Simulation summary

Task: estimate the DFT (LDA) result for body-centered cubic tantalum metal (+3.38% shear, axes [001] and [110]).
Answer: mean density of states in a window of roughly ±0.2 eV centred on EF 1.324 states/eV per atom, average band velocity magnitude at EF 6.146 10⁵ m/s, elastic strain energy 5.423 meV atom⁻¹ and τ_shear 2.728 GPa

Task: estimate the MS-PBEl result for La₂Pd₄In₃Si [#115] (remark: doubtful).
Answer: mean density of states in a window of roughly ±0.2 eV centred on EF 0.567 states/eV per atom

Task: estimate the DFT (LDA) result for CuGa₂Te₄ [#121] (Fmm2 symmetry before geometry optimization).
Answer: mean density of states in a window of roughly ±0.2 eV centred on EF 0.446 states/eV per atom, Hill-averaged shear modulus GH 17.08 GPa, isotropic Young's modulus in the Voigt–Reuss–Hill (VRH) scheme 45.16 GPa, elastic stiffness constant C11 58.33 GPa, elastic stiffness constant C12 37.42 GPa and elastic stiffness constant C13 33.22 GPa

Task: estimate the DFT-PBEsol result for Mg4Sn3 [Immm] (at 0.5 GPa).
Answer: mean density of states in a window of roughly ±0.2 eV centred on EF 0.400 states/eV per atom

Q: What does optB88-vdW give for LaFeSi [#129] (ε_biax = +1.5% in the (100) plane)?
A: The mean density of states in a window of roughly ±0.2 eV centred on EF is 0.962 states/eV per atom, the elastic strain energy is 3.903 meV atom⁻¹ and the average in-plane stress (tensile positive) is 2.018 GPa.

Task: estimate the DFT-HSE06 result for UNiGa₅ [#123] (remark: not the ground state).
Answer: mean density of states in a window of roughly ±0.2 eV centred on EF 0.270 states/eV per atom and DOS spin polarization near EF -15.42 %

Q: What does optPBE-vdW give for Mo₄Ir₃Ni₃ [#156]?
A: The mean density of states in a window of roughly ±0.2 eV centred on EF is 1.243 states/eV per atom, the DOS spin polarization near EF is -2.36 % and the max. atomic spin moment ms is 0.185 μB.

Task: estimate the DFT-HSE06 result for ordered Sr₀.₅Ca₁.₅IrAgN [#69].
Answer: mean density of states in a window of roughly ±0.2 eV centred on EF 0.367 states/eV per atom, Hill-averaged shear modulus GH 43.02 GPa, isotropic Young's modulus in the Voigt–Reuss–Hill (VRH) scheme 109.4 GPa, polycrystalline Poisson's ratio ν (Hill average) 0.271, longitudinal wave velocity of the polycrystalline aggregate 4.473 km/s and speed of sound (shear waves, polycrystal) 2.506 km/s

Q: What does DFT-PBEsol give for Sc2Si3 [Immm]?
A: The mean density of states in a window of roughly ±0.2 eV centred on EF is 0.250 states/eV per atom.

Task: estimate the DFT-r2SCAN result for L12 Ni3Pt [Pm-3m].
Answer: mean density of states in a window of roughly ±0.2 eV centred on EF 1.261 states/eV per atom, DOS spin polarization near EF -76.71 %, Hill-averaged shear modulus GH 93.46 GPa, isotropic Young's modulus in the Voigt–Reuss–Hill (VRH) scheme 246.5 GPa, elastic stiffness constant C11 324.1 GPa and elastic stiffness constant C12 177.7 GPa

Task: estimate the DFT (LDA) result for NbMoS4 [P2/m].
Answer: mean density of states in a window of roughly ±0.2 eV centred on EF 0.502 states/eV per atom

Task: estimate the DFT-PBEsol result for SiSn [I-4m2].
Answer: mean density of states in a window of roughly ±0.2 eV centred on EF 0.404 states/eV per atom and average band velocity magnitude at EF 12.41 10⁵ m/s

Q: What does r²SCAN+SOC give for Ba₂ZnAl [#44] (remark: doubtful: the k-mesh, or the interpolation on it, may be too coarse)?
A: The mean density of states in a window of roughly ±0.2 eV centred on EF is 0.716 states/eV per atom and the average band velocity magnitude at EF is 3.862 10⁵ m/s.

Task: estimate the DFT-PBEsol result for LiBi [#194] (remark: doubtful).
Answer: mean density of states in a window of roughly ±0.2 eV centred on EF 0.381 states/eV per atom

Task: estimate the MS0 result for Pd₄Ag₅ [#12] (biaxially strained by +1.5% in the (001) plane, cell otherwise fixed).
Answer: mean density of states in a window of roughly ±0.2 eV centred on EF 0.391 states/eV per atom

Q: What does DFT (LDA) give for MgMn₂SSe₂ [#44] (same cell size and shape as MgZn₂SSe₂)?
A: The mean density of states in a window of roughly ±0.2 eV centred on EF is 0.287 states/eV per atom, the DOS spin polarization near EF is -22.25 % and the max. atomic spin moment ms is 4.133 μB.

Task: estimate the DFT-PBEsol result for LaCoSi [#129].
Answer: mean density of states in a window of roughly ±0.2 eV centred on EF 0.515 states/eV per atom, DOS spin polarization near EF 35.58 % and max. atomic spin moment ms 0.365 μB

Task: estimate the DFT-PBEsol result for TaRu₈ [#139] (+1% strain applied along the [001] axis).
Answer: mean density of states in a window of roughly ±0.2 eV centred on EF 1.117 states/eV per atom, elastic strain energy 1.322 meV atom⁻¹ and applied uniaxial stress (σ > 0 for tension) 3.114 GPa

Q: What does DFT-r2SCAN give for Z-phase NbCrN (+0.5% strain applied along the [110] axis)?
A: The mean density of states in a window of roughly ±0.2 eV centred on EF is 0.368 states/eV per atom, the elastic strain energy is 0.521 meV atom⁻¹ and the applied uniaxial stress (σ > 0 for tension) is 3.137 GPa.

Q: What does DFT-HSE06 give for KLiAuAs [#160] (same cell size and shape as KLiTlAs)?
A: The mean density of states in a window of roughly ±0.2 eV centred on EF is 0.143 states/eV per atom.

Q: What does OFR2 give for La₂Ru₂GaSi [#99]?
A: The mean density of states in a window of roughly ±0.2 eV centred on EF is 0.816 states/eV per atom.

Task: estimate the rSCAN result for W3Pt [Pm-3n].
Answer: mean density of states in a window of roughly ±0.2 eV centred on EF 0.880 states/eV per atom

Task: estimate the DFT-PBEsol result for La2Zn5Al3 [P-4m2] (at 4.5 GPa) (remark: doubtful).
Answer: mean density of states in a window of roughly ±0.2 eV centred on EF 0.384 states/eV per atom

Q: What does r²SCAN+rVV10 give for HfMoSnS6 [Cm]?
A: The mean density of states in a window of roughly ±0.2 eV centred on EF is 0.358 states/eV per atom.

Task: estimate the DFT-PBEsol result for TaPt₆Pb [#123].
Answer: mean density of states in a window of roughly ±0.2 eV centred on EF 0.546 states/eV per atom, Hill-averaged shear modulus GH 57.79 GPa, isotropic Young's modulus in the Voigt–Reuss–Hill (VRH) scheme 159.6 GPa, elastic stiffness constant C11 325.2 GPa, elastic stiffness constant C12 189.4 GPa and elastic stiffness constant C13 173.8 GPa

Q: What does DFT-r2SCAN give for AgCu5P [P4/mmm] (+1.2% biaxial strain in the (100) plane)?
A: The mean density of states in a window of roughly ±0.2 eV centred on EF is 0.324 states/eV per atom, the elastic strain energy is 1.383 meV atom⁻¹ and the average in-plane stress (tensile positive) is 1.866 GPa.

Q: What does DFT-r2SCAN give for Co2B [I4/mcm] (-0.5% uniaxial strain along [110])?
A: The mean density of states in a window of roughly ±0.2 eV centred on EF is 0.546 states/eV per atom, the DOS spin polarization near EF is -62.97 % and the max. atomic spin moment ms is 1.456 μB.
Experimentally, unstrained Co2B (tetragonal I4/mcm) has an ordered moment of 0.76 μB (for Co, magnetization).

Task: estimate the LDA (VWN) result for L12 Fe₃Ga [#221] (-2.25% uniaxial deformation along [111], cell otherwise fixed).
Answer: mean density of states in a window of roughly ±0.2 eV centred on EF 0.693 states/eV per atom, average band velocity magnitude at EF 2.564 10⁵ m/s, DOS spin polarization near EF 7.12 % and max. atomic spin moment ms 2.221 μB
As measured, unstrained Fe3Ga (Fm-3m) has an ordered moment of 1.7 μB (for Fe).

Q: What does HSE12s give for RhAgNiAl₅ [#156]?
A: The mean density of states in a window of roughly ±0.2 eV centred on EF is 0.197 states/eV per atom.

Q: What does r²SCAN-L give for WTa₂S₄Se₂ [#187] (biaxially strained by -4.5% in the (0001) plane, cell otherwise fixed)?
A: The mean density of states in a window of roughly ±0.2 eV centred on EF is 0.533 states/eV per atom.

Q: What does MS-B86bl give for V₂CO [#194] (+3.6% shear, axes [0001] and [1-100])?
A: The mean density of states in a window of roughly ±0.2 eV centred on EF is 0.549 states/eV per atom.

Task: estimate the DFT-HSE06 result for scandium phosphide [#194] (starting from the NiAs-type structure).
Answer: mean density of states in a window of roughly ±0.2 eV centred on EF 0.071 states/eV per atom